## HfMoNb (space group P3m1, no. 156)
PET-OMAD-S (machine-learned potential) results
formation energy: -0.02 eV per atom

## ZrSiSe<sub>4</sub> (space group I4<sub>1</sub>/amd, no. 141)
LDA results
mean atomic volume: 23.8 Å³ per atom

## antimony(III) iodide (space group P-31m, no. 162), cell parameters taken from RuI<sub>3</sub>
r²SCAN results
calculated energy band gap: 1.21 eV
expt.: unstrained SbI3 (R-3): band gap = 2.2 eV

## Cr<sub>2</sub>Te<sub>2</sub>BrI (space group Pmm2, no. 25), ferromagnetic (110) sheets with alternating magnetization
LDA results
remark: doubtful: it includes the strain energy of another functional's geometry
energy relative to the FM-initialized state: 75.76 meV per Cr atom

## Au<sub>3</sub>Sn (space group Pmmn, no. 59)
r²SCAN results
formation energy: -0.01 eV per atom

## Hf<sub>3</sub>Au<sub>5</sub> (space group P4/mmm, no. 123), cell parameters taken from Ti<sub>3</sub>Au<sub>5</sub>
PBEsol results
near-Fermi-level density of states (DOS, window half-width ≈ 0.2 eV): 0.504 states/eV per atom

## Hf<sub>4</sub>TiS<sub>5</sub>Se<sub>5</sub> (space group P3m1, no. 156)
r2SCAN+D3(BJ) results
mean atomic volume: 23.2 Å³ per atom

## Zn<sub>3</sub>Ga<sub>2</sub>Se<sub>6</sub> (space group R3, no. 146), -2% (10-10) biaxial strain
PBEsol results
CBM effective mass: 0.14 m₀

## C<sub>10</sub>H<sub>6</sub>Br<sub>2</sub>AuI<sub>4</sub>N<sub>2</sub> (space group P-1, no. 2)
r2SCAN+D3(BJ) results
density ρ: 3.727 g/cm^3
average nearest-neighbor distance ⟨d<sub>NN</sub>⟩: 1.477 Å
length of lattice vector a: 6.759 Å
unit-cell edge length b: 8.657 Å
lattice parameter c: 8.754 Å
Br-site bond distance averaged over the first neighbor shell: 2.688 Å

## C<sub>13</sub>H<sub>10</sub>N<sub>4</sub>O<sub>5</sub> (space group C2, no. 5)
PET-MAD-S 1.6+D3(BJ) (machine-learned potential) results
mean atomic volume: 9.6 Å³ per atom
expt.: volume = 9.89 Å³/atom (120 K, diffraction)

## RbInBiH (space group P3m1, no. 156)
SG4 results
arithmetic mean of the Voigt and Reuss shear moduli: 11.03 GPa
polycrystalline Young's modulus (Hill): 27.76 GPa
elastic constant C<sub>11</sub>: 50.80 GPa
elastic constant C<sub>12</sub>: 19.51 GPa
elastic constant C<sub>13</sub>: 10.07 GPa
elastic constant C<sub>33</sub>: 18.12 GPa

## Mo<sub>2</sub>Ru<sub>7</sub>Co<sub>3</sub> (space group Pm, no. 6), [100], [010] shear strain component = +6.75%
r²SCAN results
average nearest-neighbor distance ⟨d<sub>NN</sub>⟩: 2.557 Å
shortest Mo nearest-neighbour distance: 2.576 Å
maximum first-shell bond length around molybdenum: 2.775 Å

## Ti<sub>6</sub>NbAl<sub>5</sub> (space group P2/m, no. 10), [100], [010] shear strain component = +4.5%
LDA results
calculated energy band gap: 0.00 eV

## SnSi5N8 (space group F-43m)
MVS results
calculated E<sub>g</sub>^dir: 4.234 eV

## Cd<sub>3</sub>MgS<sub>2</sub>Te<sub>2</sub> (space group R3m, no. 160)
PBEsol results
mean atomic volume: 28.8 Å³ per atom

## SrSn<sub>2</sub>Se<sub>3</sub> (space group Immm, no. 71)
HSE06 results
mean atomic volume: 28.6 Å³ per atom